DFT results

r2SCAN predicts that Fe₅GaIn₂ in P4/mmm (under 20 GPa) has a lattice constant a of 6.067 Å, a lattice constant c of 5.552 Å, a density of 9.402 g/cm³, a mean distance to the nearest neighbour of 2.504 Å, a shortest distance from Fe to its first shell of neighbours of 2.451 Å and a longest distance from Fe to its first shell of neighbours of 3.034 Å.
PBEsol gives B₄Co₃Fe in Pm (-0.75% [010] uniaxial strain) a lattice constant a of 3.908 Å, a lattice constant b of 3.004 Å, a lattice constant c of 5.143 Å, a density of 7.588 g/cm³, a mean distance to the nearest neighbour of 1.950 Å and a shortest distance from Fe to its first shell of neighbours of 2.083 Å.
PBEsol gives anti-ThCr2Si2-type BiDy₂O₂ (under 10 GPa) a lattice constant a of 3.734 Å, a lattice constant c of 12.51 Å, a density of 10.78 g/cm³, a mean distance to the nearest neighbour of 2.402 Å, a shortest distance from Dy to its first shell of neighbours of 2.172 Å and a longest distance from Dy to its first shell of neighbours of 2.172 Å. In the lab, BiDy2O2 (ThCr2Si2 type, I4/mmm) at ambient pressure shows a = 3.881, c = 13.303 Å (excess O incorporated, nominal Dy2O2Bi1.2 + 0.5 CaO, powder XRD Rietveld).
r2SCAN predicts that Ni₂PdTi in P4/mmm has a lattice constant a of 3.713 Å, a lattice constant c of 3.654 Å, a density of 8.954 g/cm³ and a mean distance to the nearest neighbour of 2.605 Å.
r2SCAN predicts that CuAgBiF8 in Cm (-0.75% uniaxial strain along [100]) has a lattice constant a of 9.211 Å, a lattice constant b of 7.137 Å, a lattice constant c of 4.926 Å, a density of 5.533 g/cm³, a mean distance to the nearest neighbour of 1.956 Å and a shortest distance from F to its first shell of neighbours of 1.848 Å.
r2SCAN+rVV10 predicts that Pt₄S₇Se₃Sn in P3m1 has a lattice constant a of 3.625 Å, a lattice constant c of 26.74 Å, a density of 7.425 g/cm³ and a mean distance to the nearest neighbour of 2.458 Å.
r2SCAN predicts that Co₆Si₅Ti in Cmmm (under 6 GPa) has a lattice constant a of 3.904 Å, a lattice constant b of 11.79 Å, a lattice constant c of 5.551 Å, a density of 7.047 g/cm³ and a mean distance to the nearest neighbour of 2.361 Å.
PBEsol predicts that Co₄CuTa in F4̄3m has a lattice constant a of 6.510 Å, a density of 11.56 g/cm³, a mean distance to the nearest neighbour of 2.427 Å, a shortest distance from Ta to its first shell of neighbours of 2.700 Å and a longest distance from Ta to its first shell of neighbours of 2.819 Å.
r2SCAN predicts that Mg₂S₇Zn₅ in R3m has a lattice constant a of 3.858 Å, a lattice constant c of 66.56 Å, a density of 3.483 g/cm³ and a mean distance to the nearest neighbour of 2.352 Å.
HSE06+D3 predicts that C12H8O2S in C2/c (at 0.5 GPa) has a lattice constant a of 9.826 Å, a lattice constant b of 13.66 Å, a lattice constant c of 6.894 Å, a density of 1.552 g/cm³, a mean distance to the nearest neighbour of 1.180 Å and a shortest distance from O to its first shell of neighbours of 1.434 Å. Experimentally, C12H8O2S (C2/c) has a = 10.043, b = 13.844, c = 7.024 Å (single crystal, 173 K, single-crystal X-ray diffraction, on the paper's own axes).
PBEsol predicts that NpBr3 in P63/m (+0.8% biaxial strain in the (0001) plane) has a lattice constant a of 7.850 Å, a lattice constant c of 4.313 Å, a density of 6.879 g/cm³, a mean distance to the nearest neighbour of 2.997 Å, a shortest distance from Br to its first shell of neighbours of 2.997 Å and a longest distance from Br to its first shell of neighbours of 3.605 Å. Experimentally, unstrained NpBr3 (P63/m) has a = 7.917, c = 4.382 Å (diffraction). Experimentally, unstrained NpBr3 (α, hexagonal, P63/m) has a density of 6.62 g/cm³.
r2SCAN gives Mo₄NiRu in P3m1 (under 5 GPa) a lattice constant a of 2.707 Å, a lattice constant c of 13.62 Å, a density of 10.44 g/cm³, a mean distance to the nearest neighbour of 2.667 Å, a shortest distance from Mo to its first shell of neighbours of 2.618 Å and a longest distance from Mo to its first shell of neighbours of 2.919 Å.
HSE06 gives Rb2ZnSnTe4 in I-42m (-0.5% uniaxial strain along [001]) a lattice constant a of 8.960 Å, a lattice constant c of 7.222 Å, a density of 4.957 g/cm³, a mean distance to the nearest neighbour of 2.952 Å, a shortest distance from Sn to its first shell of neighbours of 2.762 Å and a longest distance from Sn to its first shell of neighbours of 2.762 Å.
r2SCAN gives CrO₆Sn₂ in P4₂/mnm a lattice constant a of 4.644 Å, a lattice constant c of 9.391 Å, a density of 6.321 g/cm³, a mean distance to the nearest neighbour of 1.951 Å, a shortest distance from O to its first shell of neighbours of 1.909 Å and a longest distance from O to its first shell of neighbours of 2.087 Å.
HSE06 predicts that As₄Ga₂Sr₃ in C2/c has a lattice constant a of 13.57 Å, a lattice constant b of 10.53 Å, a lattice constant c of 6.828 Å, a density of 4.782 g/cm³, a mean distance to the nearest neighbour of 2.685 Å and a β of the conventional cell of 90.21 °. In the lab, it shows a density of 4.847 g/cm³ (single crystal, 200 K, calculated from X-ray cell).
r2SCAN predicts that Ba2Pd3P3 in Immm has a lattice constant a of 4.312 Å, a lattice constant b of 4.449 Å, a lattice constant c of 34.66 Å, a density of 6.861 g/cm³ and a mean distance to the nearest neighbour of 2.642 Å.
r2SCAN+rVV10 gives S₇Sn₃TeTi in P3m1 (+1.2% [112̄0] uniaxial strain) a lattice constant a of 3.653 Å, a lattice constant c of 24.07 Å, a density of 4.476 g/cm³, a mean distance to the nearest neighbour of 2.567 Å, a shortest distance from Te to its first shell of neighbours of 2.894 Å and a longest distance from Te to its first shell of neighbours of 2.899 Å.
r2SCAN predicts that AsPt₈Sc₂ in P4/mmm has a lattice constant a of 3.987 Å, a lattice constant c of 11.14 Å, a density of 16.18 g/cm³ and a mean distance to the nearest neighbour of 2.691 Å.
r2SCAN gives AuCaIn₄IrSr in P1 (biaxially strained by +1% in the (001) plane) a lattice constant a of 5.923 Å, a lattice constant b of 8.718 Å, a lattice constant c of 9.017 Å, a density of 8.380 g/cm³, a mean distance to the nearest neighbour of 2.850 Å and a shortest distance from Sr to its first shell of neighbours of 3.084 Å.
r2SCAN predicts that Ca₂Co₂CuO₅ in Amm2 (biaxially strained by -1% in the (001) plane) has a lattice constant a of 3.172 Å, a lattice constant b of 3.785 Å, a lattice constant c of 19.36 Å, a density of 4.880 g/cm³, a mean distance to the nearest neighbour of 2.006 Å and a shortest distance from Cu to its first shell of neighbours of 1.894 Å.
HSE06 predicts that Cl₆Cs₂HgPb in Fm3̄m (-1.2% [111] uniaxial strain) has a lattice constant a of 11.02 Å, a density of 4.405 g/cm³, a mean distance to the nearest neighbour of 2.925 Å, a shortest distance from Cl to its first shell of neighbours of 2.671 Å, a longest distance from Cl to its first shell of neighbours of 2.837 Å and a mean transverse strain of 0.435 %.
r2SCAN predicts that Ge₃La₂Pt₂Si in Amm2 (+1.5% [001] uniaxial strain) has a lattice constant a of 4.358 Å, a lattice constant b of 4.403 Å, a lattice constant c of 17.42 Å, a density of 9.080 g/cm³, a mean distance to the nearest neighbour of 2.680 Å and a shortest distance from Pt to its first shell of neighbours of 2.386 Å.
r2SCAN gives ordered InP₀.₃₇₅Sb₀.₆₂₅ in Cm (Cm ordered phase, 54% dissimilar pairs) a lattice constant a of 14.80 Å, a lattice constant b of 4.462 Å, a lattice constant c of 15.43 Å, a density of 5.363 g/cm³, a mean distance to the nearest neighbour of 2.648 Å and a β of the conventional cell of 100.1 °.
HSE06+D3 gives Ga₃In₅Se₄Te₄ in P3m1 a lattice constant a of 4.071 Å, a lattice constant c of 34.65 Å, a density of 5.372 g/cm³, a mean distance to the nearest neighbour of 2.656 Å, a shortest distance from In to its first shell of neighbours of 2.620 Å and a longest distance from In to its first shell of neighbours of 2.787 Å.